Computed values

Q: What does MACE-MPA-0 (machine-learned potential) give for Al$_3$BiSb$_2$O$_6$ (C2/m, No. 12)?
A: The average volume per atom is 13.4 Å³ per atom.

Task: estimate the DFT (PBEsol) result for Mg2CoSn (P63/mmc) (-1% uniaxial strain along [11-20]).
Answer: average volume per atom 17.8 Å³ per atom

Task: estimate the PET-OMat-S (machine-learned potential) result for CaPdNiP$_2$ (I$\bar{4}$m2, No. 119).
Answer: average volume per atom 15.7 Å³ per atom

Task: estimate the SevenNet-0 (machine-learned potential) result for V4FeMo3 (Fmmm).
Answer: average volume per atom 14.2 Å³ per atom

Q: What does hybrid DFT (HSE06) give for Sr$_2$IrBiO$_6$ (P$\bar{1}$, No. 2) (remark: not the ground state; doubtful)?
A: The average volume per atom is 14.3 Å³ per atom.

Task: estimate the BEEF-vdW result for CaLa$_3$Fe$_4$C$_4$ (I4mm, No. 107).
Answer: average volume per atom 16.9 Å³ per atom

Task: estimate the TPSS result for BaSr$_3$Pd (Pm$\bar{3}$m, No. 221).
Answer: average volume per atom 46.3 Å³ per atom

Task: estimate the N12 result for InPS$_3$Se (P1, No. 1).
Answer: average volume per atom 25.8 Å³ per atom

Task: estimate the hybrid DFT (HSE06) result for NbAg$_3$ (P4/nmm, No. 129).
Answer: average volume per atom 18.0 Å³ per atom

Q: What does DFT (PBEsol) give for HfTi$_3$Si$_2$C$_6$ (P3m1, No. 156) ((0001) in-plane biaxial strain of +0.75%)?
A: The average volume per atom is 12.5 Å³ per atom.

Task: estimate the DFT (PBEsol) result for Na$_2$AgAsSe$_4$ (I$\bar{4}$, No. 82).
Answer: average volume per atom 25.8 Å³ per atom

Task: estimate the SevenNet-0+D3(BJ) (machine-learned potential) result for MgGeP$_2$O$_8$ (C2/m, No. 12).
Answer: average volume per atom 10.5 Å³ per atom

Q: What does DFT-LDA give for Hf$_3$Zn$_2$Ga (P$\bar{3}$m1, No. 164)?
A: The average volume per atom is 16.9 Å³ per atom.

When unstrained MnAlGe (P4/nmm) is measured, the volume is 15.15 Å³/atom (diffraction).
Task: estimate the DFT (PBEsol) result for Cu2Sb-type MnAlGe (P4/nmm) (+2% uniaxial strain along [001]).
Answer: average volume per atom 14.5 Å³ per atom

In experiments on Ba2MgWO6 (Fm-3m), the volume is 13.35 Å³/atom (diffraction).
Q: What does r²SCAN+SOC give for double perovskite Ba2MgWO6 (Fm-3m)?
A: The average volume per atom is 13.3 Å³ per atom.

Q: What does PET-OMat-S (machine-learned potential) give for Nb$_5$Pd (Cmmm, No. 65) ((010) in-plane biaxial strain of +2%)?
A: The average volume per atom is 18.1 Å³ per atom.

Task: estimate the r²SCAN+D4 result for ordered Bi$_2$Se$_{0.5}$Te$_{2.5}$ (C2/m, No. 12).
Answer: average volume per atom 34.4 Å³ per atom

Q: What does DFT (r2SCAN) give for Ta2W4Mo (R-3m)?
A: The average volume per atom is 16.4 Å³ per atom.

Q: What does DFT (PBEsol) give for PdPtS$_2$ (Pmmm, No. 47)?
A: The average volume per atom is 18.3 Å³ per atom.

Q: What does DFT (PBEsol) give for WAg$_2$Cu (I4/mmm, No. 139)?
A: The average volume per atom is 15.0 Å³ per atom.

Q: What does DFT (r2SCAN) give for In2GaBSb4 (Pmm2)?
A: The average volume per atom is 28.9 Å³ per atom.

Q: What does PET-MAD-S 1.6 (machine-learned potential) give for PtCuAl2 (Cmme)?
A: The average volume per atom is 13.8 Å³ per atom.

Task: estimate the DFT (r2SCAN) result for Zr$_3$PbO$_8$ (C222, No. 21).
Answer: average volume per atom 14.8 Å³ per atom

Q: What does HISS give for niobium monotelluride (P6$_3$/mmc, No. 194)?
A: The average volume per atom is 20.9 Å³ per atom.

Task: estimate the hybrid DFT (HSE06) result for KLi2As (R-3m).
Answer: average volume per atom 23.6 Å³ per atom

Task: estimate the DFT (PBEsol) result for CsAgMgTe2 (I-4m2) (+3% uniaxial strain along [100]).
Answer: average volume per atom 32.7 Å³ per atom

Task: estimate the EAM (force field) result for Ta$_5$Pt (Cmmm, No. 65).
Answer: average volume per atom 17.9 Å³ per atom

Task: estimate the MACE-MPA-0 (machine-learned potential) result for Nb$_4$Li$_3$ (P6/mmm, No. 191).
Answer: average volume per atom 16.1 Å³ per atom

Task: estimate the LAK result for RbCsO (F$\bar{4}$3m, No. 216).
Answer: average volume per atom 29.1 Å³ per atom

Q: What does DFT (PBEsol) give for GaAlSSe$_2$ (Cc, No. 9) ((001) in-plane biaxial strain of -3%)?
A: The average volume per atom is 22.3 Å³ per atom.

In experiments on NbO2 (I41/a) at ambient pressure, the volume is 11.72 Å³/atom (diffraction).
Q: What does hybrid DFT (HSE06) give for rutile niobium dioxide (at a pressure of 2.5 GPa)?
A: The average volume per atom is 11.5 Å³ per atom.

Q: What does r²SCAN+D3(BJ) give for TiPt$_2$Se$_4$Te$_2$ (P$\bar{3}$m1, No. 164) (-1% uniaxial strain parallel to [11$\bar{2}$0])?
A: The average volume per atom is 22.9 Å³ per atom.